InGa₅N₆ in P4/mmm, tetragonal (at the lattice parameters of Sc₅InN₆) was studied in DFT (PBE) (remark: doubtful), where its density of states within about 0.4 eV of the Fermi level equals 0.072 states/eV per atom.
Within rVV10, BiSbAs₂O₈ in Pm, monoclinic (under uniaxial strain of +2% in the [001] direction) is found to have a volume of 15.2 Å³/atom.
Within DFT (PBE), Ti₂SrB₂O₇ in R32, rhombohedral is found to have a net magnetic moment of 0.17 μB/atom.
Within DFT (PBE), Ga2NP in P3m1 is found to have a formation energy of -0.17 eV/atom.
Within DFT (PBE), CoFeGeSi in P2₁, monoclinic is found to have a largest spin moment on one atom of 0.779 μB.
VNb₂Ti₂N₅ in I4mm, tetragonal was studied in PET-OMat-S (machine-learned potential), where its lowest optical phonon at the zone centre (negative if imaginary) equals 53.05 cm⁻¹.
δ′-NbN in P6₃/mmc, hexagonal ((0001) biaxial strain, ε = -0.5%) was studied in DFT (PBE) (remark: without LO-TO splitting), where its highest zone-center phonon frequency equals 638 cm-1.
Within DFT (PBEsol), NiAs-type CrTe (+2.4% (11-20) biaxial strain, out-of-plane dimension fixed) is found to have a density of states within about 0.2 eV of the Fermi level of 0.670 states/eV per atom, a spin polarisation near the Fermi level of 37.73 %, a largest spin moment on one atom of 3.202 μB, an energy relative to the unstrained cell of 5.283 meV/atom and a mean in-plane stress, positive in tension of 2.113 GPa. Measurements on unstrained CrTe (NiAs type, P63/mmc) find an ordered moment of 2.45 μB (for Cr).
Within r2SCAN meta-GGA, HfSSe in P-3m1, trigonal (pressure: 2 GPa) is found to have a calculated band gap of 0.40 eV.
Within DFT (PBEsol), TiWSi₂ in Pmc2₁, orthorhombic ((001) biaxial strain, ε = +3%) is found to have a longest distance from Ti to its first shell of neighbours of 2.616 Å and a strain normal to the (001) plane of -2.720 %.
Within DFT (PBE), a sheet of HgSnSeTe (biaxially strained in plane by +0.75%) is found to have a calculated band gap of 0.18 eV.
YHf2Nb in Pmm2 was studied in PET-OMAD-S (machine-learned potential), where its shear modulus (Hill average) equals 13.18 GPa, its Young's modulus (Hill average) equals 37.62 GPa, its Poisson's ratio (Hill average) equals 0.427, its longitudinal speed of sound in a polycrystal equals 3.207 km/s, its transverse speed of sound in a polycrystal equals 1.146 km/s and its elastic Debye temperature equals 137.8 K.
Ga₄As₃Sb in R3m, rhombohedral ((0001) biaxial strain, ε = -0.8%) was studied in r2SCAN meta-GGA, where its energy relative to the unstrained cell equals 1.616 meV/atom and its mean in-plane stress, positive in tension equals -1.262 GPa.
Ni₄Co₃Ge₄ in P3m1, trigonal was studied in PET-OMat-S (machine-learned potential), where its elastic constant C44 equals 37.37 GPa, its Poisson's ratio (Hill average) equals 0.364, its longitudinal speed of sound in a polycrystal equals 5.208 km/s, its transverse speed of sound in a polycrystal equals 2.408 km/s and its elastic Debye temperature equals 349.2 K.
Within PET-OMat-S (machine-learned potential), MnGeO₃ ilmenite (under uniaxial strain of +1% in the [0001] direction) is found to have an energy relative to the unstrained cell of 0.681 meV/atom and a uniaxial stress, positive in tension of 1.997 GPa.
wurtzite AlP in P6₃mc, hexagonal (pressure: 1.5 GPa) was studied in PBE0@PBE, where its calculated band gap equals 3.31 eV. Experiment gives AlP (zincblende, F-43m) at ambient pressure a band gap of 2.43 eV (300 K, indirect).
CrN in I4/mmm, tetragonal ([100]–[001] shear strain: +3.6%) was studied in DFT (PBEsol), where its largest spin moment on one atom equals 1.867 μB, its energy relative to the unstrained cell equals 2.959 meV/atom and its shear stress equals 3.106 GPa. When unstrained CrN (NaCl type) is measured, the ordered moment is 2.4 μB (for Cr, low temperature, neutron diffraction).
MoNiCa₄O₈ in Cmmm, orthorhombic was studied in PBE+U, where its formation energy equals -2.67 eV/atom.
Within DFT (PBEsol), Ge₅Si in Imm2, orthorhombic ((001) biaxial strain, ε = -0.5%) is found to have a lowest optical phonon at the zone centre (negative if imaginary) of 74.04 cm⁻¹.
Within MACE-MPA-0 (machine-learned potential), Cr2VTe4 in C2/m (-1% biaxial strain in the (001) plane) is found to have a volume of 24.0 Å³/atom.
Within PBEsol+U, rhombohedral FeF₃ in R-3c, rhombohedral ([11-20]–[1-100] shear strain: +2.25%) is found to have a largest spin moment on one atom of 4.320 μB, an energy relative to the unstrained cell of 0.801 meV/atom and a shear stress of 0.921 GPa. In experiments on unstrained FeF3 (rhombohedral, R-3c), the ordered moment is 4.45 μB (for Fe, neutron diffraction).
Within DFT (PBEsol), NiAs-type PtSb in P63/mmc is found to have a volume of 20.6 Å³/atom. When PtSb (P63/mmc) is measured, the volume is 20.10 Å³/atom (diffraction).
Within DFT (PBE), TaFeCaPbO₆ in F-43m, cubic (pressure: 3 GPa) is found to have a density of states within about 0.2 eV of the Fermi level of 0.409 states/eV per atom, a spin polarisation near the Fermi level of -100 % and a largest spin moment on one atom of 0.841 μB.
Within HSE03, In₂PAs in R3m, rhombohedral is found to have a calculated band gap of 0.42 eV.
Within DFT (PBEsol), ZrSe₂ in P4₂/nmc, tetragonal is found to have a volume of 23.3 Å³/atom.
ScInN2 in R-3m (+3% uniaxial strain along [0001], other dimensions held) was studied in DFT (PBE), where its hole mass (harmonic mean over directions) equals 0.431 m_e, its energy relative to the unstrained cell equals 11.49 meV/atom and its uniaxial stress, positive in tension equals 10.13 GPa.
Within DFT (PBEsol), Zn₄CdSe₅ in I-4m2, tetragonal is found to have a formation energy of -0.64 eV/atom.
CsGeI₂Br in Pmmm, orthorhombic (pressure: 0.5 GPa) was studied in DFT (PBE), where its volume equals 39.5 Å³/atom.
Within PBEsol0, AlGaN₂ in R3m, rhombohedral (R3m ordering, 25% unlike pairs) (remark: doubtful: it includes the strain energy of another functional's geometry) is found to have an energy relative to the R3m order with 38% unlike pairs of 0.634 meV/atom.
Within DFT (PBEsol), ZrHfCN in R3m, rhombohedral ((0001) biaxial strain, ε = -1.6%) is found to have a lattice constant a of 3.189 Å, a lattice constant c of 16.05 Å, a density of 10.42 g/cm³, a mean distance to the nearest neighbour of 2.263 Å, a shortest distance from Zr to its first shell of neighbours of 2.281 Å and a longest distance from Zr to its first shell of neighbours of 2.304 Å.
Within DFT-LDA, Zn₅CdO₆ in Cm, monoclinic ((100) biaxial strain, ε = -1.2%) is found to have a volume of 11.9 Å³/atom.
Ca₂KCsP₂ in Pmmm, orthorhombic was studied in DFT (PBEsol), where its volume equals 34.8 Å³/atom.